PET-OMAD-S (machine-learned potential) gives Ge<sub>2</sub>ScY<sub>2</sub> (P4/mbm) a volume of 22.2 Å³ per atom.

r2SCAN predicts that Bi<sub>2</sub>O<sub>8</sub>RuTi (Amm2) has a volume of 13.0 Å³ per atom.

PET-OMAD-S (machine-learned potential) predicts that AgPdSr<sub>2</sub> (P4/mmm) has a volume of 26.3 Å³ per atom.

PET-OMat-S (machine-learned potential) gives ordered LaSe<sub>0.8</sub>S<sub>0.2</sub> (I4/mmm) a volume of 27.8 Å³ per atom.

r2SCAN gives hexagonal La2O3 (P-3m1) a volume of 16.4 Å³ per atom. Measurements on La2O3 (Ia-3) find a volume of 18.62 Å³/atom (diffraction).

PET-MAD-S 1.6 (machine-learned potential) gives PdPt<sub>2</sub>Ta<sub>3</sub> (P4/mmm) a volume of 16.1 Å³ per atom.

r2SCAN gives CuGdO<sub>3</sub> (Pnma) a volume of 11.6 Å³ per atom.

r2SCAN predicts that Cl<sub>2</sub>FK (P4/mmm) has a volume of 24.3 Å³ per atom.

r2SCAN+D3(BJ)-ATM gives Al<sub>3</sub>Ga<sub>2</sub>Ti (P-4m2) a volume of 16.4 Å³ per atom.

HSE06 gives Pb<sub>5</sub>SrTe<sub>6</sub> (P-31m) a volume of 35.7 Å³ per atom.

PET-OMAD-S (machine-learned potential) predicts that ordered Mg<sub>0.4</sub>Cd<sub>0.6</sub>S<sub>0.2</sub>Te<sub>0.8</sub> (Cm) has a volume of 31.5 Å³ per atom.

PET-OMat-S (machine-learned potential) predicts that ordered Mn<sub>2</sub>CoSn<sub>0.5</sub>Si<sub>0.5</sub> (P-4m2) has a volume of 12.3 Å³ per atom.